First-principles data

compound & space group & case & method & remark & result & observed \\
\hline
SnGe & P-6m2, no. 187 & - & DFT (PBE) & - & N(E) within ~0.2 eV of E$_F$ 0.047 states/eV per atom & - \\
beta-FeB & Pnma & - & DFT-LDA & - & N(E) within ~0.2 eV of E$_F$ 0.832 states/eV per atom; near-E$_F$ spin polarization -76.67 %; maximum spin magnetic moment on a single atom 1.142 Bohr magnetons & ordered moment = 1.1 μB (for Fe, 4 K, magnetisation) \\
HfZrTaSe$_6$ & Cm, no. 8 & two-dimensional structure, 1 monolayer & PBE+D3(BJ) & - & N(E) within ~0.2 eV of E$_F$ 0.323 states/eV per atom & - \\
rock-salt ZrC & Fm-3m & - & optB88-vdW & - & N(E) within ~0.2 eV of E$_F$ 0.151 states/eV per atom; average band velocity magnitude at E$_F$ 5.628 10⁵ m/s & - \\
Ti$_2$CN & P-3m1, no. 164 & - & optB88-vdW & - & N(E) within ~0.2 eV of E$_F$ 0.426 states/eV per atom; average band velocity magnitude at E$_F$ 3.717 10⁵ m/s & - \\
TaW$_3$S$_8$ & Cm, no. 8 & two-dimensional structure, layer count 2 & r2SCAN+rVV10 & - & N(E) within ~0.2 eV of E$_F$ 0.262 states/eV per atom & - \\
beta-Hg & I4/mmm & (001) surface, 13.3 Å film & DFT (PBEsol) & - & N(E) within ~0.2 eV of E$_F$ 0.244 states/eV per atom & - \\
Ta$_2$NbC$_3$(110) slab & I4/mmm, no. 139 & 6.7-Å-thick slab & DFT (PBE) & - & N(E) within ~0.2 eV of E$_F$ 0.362 states/eV per atom & - \\
NiCu5 & C2/m & - & DFT (PBEsol) & - & N(E) within ~0.2 eV of E$_F$ 0.419 states/eV per atom & - \\
Sc2Al & P63/mmc & (10-10) surface, 12.6 Å film & DFT-LDA & - & N(E) within ~0.2 eV of E$_F$ 1.135 states/eV per atom & - \\
SrRu2As2 & I4/mmm & (100) surface, 4.2 Å film & DFT-LDA & - & N(E) within ~0.2 eV of E$_F$ 0.850 states/eV per atom & - \\
Zr5CN4 & C2/m & (100) surface, 4.7 Å film & DFT (r2SCAN) & - & N(E) within ~0.2 eV of E$_F$ 0.445 states/eV per atom & - \\
2H-niobium(IV) selenide & - & - & rev-vdW-DF2 & - & N(E) within ~0.2 eV of E$_F$ 0.933 states/eV per atom & - \\
RhCo(11-20) slab & P-6m2, no. 187 & 5.2-Å-thick slab & DFT (PBE) & - & N(E) within ~0.2 eV of E$_F$ 1.310 states/eV per atom; near-E$_F$ spin polarization -50.30 %; maximum spin magnetic moment on a single atom 2.089 Bohr magnetons & - \\
Fe$_2$Co$_5$(100) slab & C2/m, no. 12 & 3.9-Å-thick slab & DFT-LDA & - & N(E) within ~0.2 eV of E$_F$ 1.594 states/eV per atom; near-E$_F$ spin polarization -72.50 %; maximum spin magnetic moment on a single atom 2.830 Bohr magnetons & - \\
ZnSiCS & R3m & - & r2SCAN+D3(BJ) & - & N(E) within ~0.2 eV of E$_F$ 0.168 states/eV per atom; average band velocity magnitude at E$_F$ 3.173 10⁵ m/s & - \\
ZrTaC$_2$(11-20) slab & R-3m, no. 166 & 8.0-Å-thick slab & DFT (PBEsol) & - & N(E) within ~0.2 eV of E$_F$ 0.286 states/eV per atom & - \\
FeB-type YPt(001) slab & - & 11.0-Å-thick slab & DFT (r2SCAN) & doubtful: the k-mesh, or the interpolation on it, may be too coarse & N(E) within ~0.2 eV of E$_F$ 0.480 states/eV per atom & - \\
C38-type manganese aluminum germanide(100) slab & - & 7.7-Å-thick slab & DFT (PBEsol) & - & N(E) within ~0.2 eV of E$_F$ 0.674 states/eV per atom; near-E$_F$ spin polarization -14.65 %; maximum spin magnetic moment on a single atom 2.509 Bohr magnetons & - \\
rock-salt InP & Fm-3m & (001) surface, 13.6 Å film & DFT (PBEsol) & - & N(E) within ~0.2 eV of E$_F$ 0.526 states/eV per atom & - \\
VP (vanadium monophosphide) & - & (10-10)-oriented film, about 8 Å thick, with arsenic in place of the outermost phosphorus & DFT-LDA & - & N(E) within ~0.2 eV of E$_F$ 1.023 states/eV per atom; maximum spin magnetic moment on a single atom 0.000 Bohr magnetons & - \\
HfN (hafnium(III) nitride) & P6$_3$/mmc, no. 194 & (10-10) surface plane, 8.2-Å-thick slab & AM05 & - & N(E) within ~0.2 eV of E$_F$ 0.346 states/eV per atom & - \\
BaHg & Pm-3m, no. 221 & - & DFT (PBE) & - & N(E) within ~0.2 eV of E$_F$ 0.672 states/eV per atom; average band velocity magnitude at E$_F$ 6.948 10⁵ m/s & - \\
hcp elemental cadmium(0001) slab & P6$_3$/mmc, no. 194 & 13.2-Å-thick slab & DFT (r2SCAN) & - & N(E) within ~0.2 eV of E$_F$ 0.198 states/eV per atom & - \\